Calculated properties

Calculations on triclinic K₃Ge₃N₅ (space group P1̄, No. 2) with hybrid DFT (HSE06) yield a computed least direct gap of 2.46 eV and a computed band gap with spin-orbit coupling of 2.39 eV.

With HSE06+D3, we obtain for diamond cubic Si (space group Fd-3m) a volume of 19.6 Å³/atom. Experiment gives it a volume of 20.02 Å³/atom (298 K, diffraction).

With hybrid DFT (HSE06), we obtain for monoclinic ZrTe₄ (space group P2₁/m, No. 11) a computed least direct gap of 0.63 eV.

Calculations on rhombohedral Nd₄HgS₂ (space group R3̄m, No. 166) with DFT (r2SCAN) (remark: 4f moments left out) yield a net moment of 0.00 μB/atom.

Calculations on monoclinic Sr₂CaSbO₆ (space group P2₁/c, No. 14) with DFT (r2SCAN) yield a shear modulus of 54 GPa and a Young's modulus of 140 GPa.

Calculations on cubic MgHfPt₂ (space group Fm3̄m, No. 225) with DFT (r2SCAN) yield a bulk modulus of 171 GPa.

With DFT (r2SCAN), we obtain for tetragonal Mn₂Pd₅Cu (space group I4/mmm, No. 139) a largest atomic moment of 4.14 μB, a magnetisation of 0.93 T, a size of the spin polarisation at Fermi level of 31 % and a lead of parallel spins over the best other order of 8 meV per magnetic atom.

With r2SCAN+rVV10, we obtain for a (0 0 1)-oriented orthorhombic Ta₃NbB surface (space group Cmcm, No. 63) a surface energy of 3.19 J/m2.

With r2SCAN, for the best-conducting or the mean polarisation, we obtain for tetragonal BaZn₂Sn₂ (space group P4/nmm, No. 129) (remark: above a zero of ε1 at 1.43 eV that is too damped to count) an energy of the lowest plasmon for the best-conducting or the mean polarisation of 11.40 eV.

Calculations on monoclinic KPt₄O₈ (space group C2/m, No. 12) with Boltzmann equation in the hybrid HSE06 (remark: without scattering by spins) yield a ratio of the best direction's lattice thermal conductivity to the worst's at 300 K by the Boltzmann equation in HSE06 of 44.15, a lattice thermal conductivity in its worst direction at 300 K by the Boltzmann equation in HSE06 of 0.72 W/(m K) and a mean lattice thermal conductivity in HSE06 at 300 K of 18.9 W/(m K).

Calculations on CsSmTe2 (space group P63/mmc) with hybrid DFT (HSE06) (remark: 4f levels left out) yield a computed band gap of 1.93 eV.

With ensemble Monte Carlo (on r2SCAN's valleys corrected by HSE06), we obtain for CaCd2Te3 (space group Cc) a fall of the electrons' velocity between the field of its maximum and twice that field of 31 %, a maximum drift velocity of electrons of 1.12 10⁷ cm/s, a field at which electrons reach 90% of their maximum velocity of 26 kV/cm, an electron mobility along the field by Monte Carlo of 440 cm²/(V s), a field at the electrons' peak velocity of 34 kV/cm and a mean energy of electrons at 100 kV/cm of 0.699 eV.

Calculations on rhombohedral Sc₄AgZn₃ (space group R3̄m, No. 166) with DFT (r2SCAN) yield a bulk modulus of 84 GPa.

Calculations on orthorhombic AgZn₂GaS₄ (space group Pmn2₁, No. 31) with DFT (r2SCAN) yield a net moment of 0.00 μB/atom.

With hybrid DFT (HSE06), we obtain for rhombohedral CdZnSeS (space group R3m, No. 160) a computed least direct gap of 1.63 eV and a computed band gap with spin-orbit coupling of 1.49 eV. As measured, Cd0.5Zn0.5S0.5Se0.5 (wurtzite, P63mc) has a band gap of 2.45 eV (film, 300 K, optical transmission) and a band gap of 2.43 eV (film, 300 K, optical transmission).

With strained cells' levels (r2SCAN, without spin-orbit coupling), we obtain for anti-K2NiF4-type Ca₄Bi₂O a holes' deformation potential of 2.8 eV.

With DFT (r2SCAN), we obtain for a (1 0 1)-oriented orthorhombic SmIrSb surface (space group Pnma, No. 62) a surface energy of 1.11 J/m2.

With DD-RSH-CAM, we obtain for Gd2S3-type scandium sesquioxide a computed excess of the least direct gap over the band gap by DD-RSH-CAM of 0.00 eV.

Calculations on distorted trirutile CrTa₂O₆ with r2SCAN+U yield a net moment of 0.00 μB/atom.

With vdW-DF3-opt2, we obtain for tetragonal Ba₂Hg (space group I4/mmm, No. 139) a volume of 43.2 Å³/atom. In experiments on Ba2Hg (I4/mmm), the volume is 44.66 Å³/atom (diffraction).

With DFT (r2SCAN), we obtain for a (3 1 3̄)-oriented monoclinic GaAl₃N₄ surface (space group Cm, No. 8) a surface energy of 2.37 J/m2.

Calculations on rhombohedral MnPd₁₂Cu₆ (space group R3̄, No. 148) with DFT (r2SCAN) (remark: the magnetic order is undecided) yield a largest atomic moment of 4.17 μB, a magnetisation of 0.24 T, a size of the spin polarisation at Fermi level of 11 % and a lead of parallel spins over the best other order of -9 meV per magnetic atom.

Calculations on LuScO3 (space group P63cm) with hybrid DFT (HSE06) yield a computed least direct gap of 4.72 eV and a computed band gap with spin-orbit coupling of 4.70 eV.

With r2SCAN+rVV10, we obtain for L10 PdPt (space group P4/mmm, No. 123) a bulk modulus of 234 GPa.